* Mo2Co3Ni intermetallic (P-6m2, #187): DFT-HSE06 computed VBM–CBM gap 0.00 eV
* ordered W0.5Mo0.5S2 (Amm2, #38): r2SCAN+rVV10 computed VBM–CBM gap 1.10 eV; vs measured: W0.5Mo0.5S2 (alloy, P63/mmc): band gap = 1.4 eV (photoluminescence at ambient conditions)
* CdY2Ag (P4/mmm), +2.4% biaxial strain in the (001) plane: mBEEF computed VBM–CBM gap 0.00 eV
* Hg3Zn2S4Te (R3m, #160), on the lattice of Cd3Zn2S4Te: HISS computed VBM–CBM gap 0.87 eV
* magnesium beryllium zinc sulfide MgBe2ZnS4 (P-42m, #111): DFT-HSE06 computed VBM–CBM gap 4.23 eV
* Rb4Au4Se2TeS (Imm2, #44): r2SCAN+D3(BJ)-ATM+SOC computed VBM–CBM gap 2.01 eV
* AgBSiO4 (I-4, #82): DFT-PBEsol computed VBM–CBM gap 2.43 eV
* VNi (P21/m), +1.6% uniaxial strain along [010], other dimensions held: HSE12s computed VBM–CBM gap 0.00 eV
* 10H-ZnS (P63mc), -2.4% biaxial strain in the (0001) plane: HSEsol computed VBM–CBM gap 3.27 eV; vs measured: unstrained ZnS (β, F-43m): band gap = 3.54 eV (300 K)
* CdHg3Se2Te2 (Cmm2, #35): GAM computed VBM–CBM gap 0.00 eV
* aluminum gallium selenide AlGaSe5 (I-4, #82), at 1 GPa: DFT (LDA) (remark: doubtful: the k-points may have missed a band edge, or a crossing of bands) computed VBM–CBM gap 1.62 eV
* VIr5 intermetallic (Cmmm, #65): DFT-HSE06 computed VBM–CBM gap 0.00 eV
* potassium indium bromide K3In2Br5 (I4/mmm, #139), +3.38% shear strain between [110] and [001]: r2SCAN+SOC computed VBM–CBM gap 2.03 eV
* Ge13C (I-4m2, #119), +1% biaxial strain in the (001) plane: HISS (remark: doubtful) computed VBM–CBM gap 0.37 eV
* barium vanadium nickel antimonide BaVNiSb2 (I-4m2, #119): PBEsol+DMFT computed VBM–CBM gap 0.00 eV
* manganese palladium phosphide MnPd5P (P4/mmm, #123): PBEsol+SOC computed VBM–CBM gap 0.00 eV
* rubidium selenide RbSe (Immm, #71), on the lattice of KSe: DFT-HSE06 computed VBM–CBM gap 2.12 eV
* GaAl2As2Sb (I-4m2, #119), +0.75% uniaxial strain along [100]: DFT-HSE06 computed VBM–CBM gap 1.64 eV
* LaIr2B2N (I4/mmm, #139), -0.8% uniaxial strain along [001]: DFT-r2SCAN computed VBM–CBM gap 0.00 eV
* CdSiN2 (I-42d, #122), -1.2% biaxial strain in the (001) plane: DFT-HSE06 computed VBM–CBM gap 3.07 eV
* matlockite-type BaFCl (P4/nmm, #129), +3.6% shear strain between [001] and [110]: HSE12s computed VBM–CBM gap 6.90 eV
* barium magnesium bismuth fluoride BaMgBiF (P4/nmm, #129), +1% biaxial strain in the (001) plane: PBE0 computed VBM–CBM gap 2.22 eV; vs measured: unstrained BaMgBiF (LaOAgS-type (1111) tetragonal, P4/nmm): band gap = 0.9 eV (powder, diffuse reflectance)
* BaHfAs2O8 (C2/m, #12), on the lattice of BaHfP2O8: GW (G0W0@HSE06) computed VBM–CBM gap 7.23 eV
* CaLaIrCu intermetallic (Amm2, #38): BLYP computed VBM–CBM gap 0.00 eV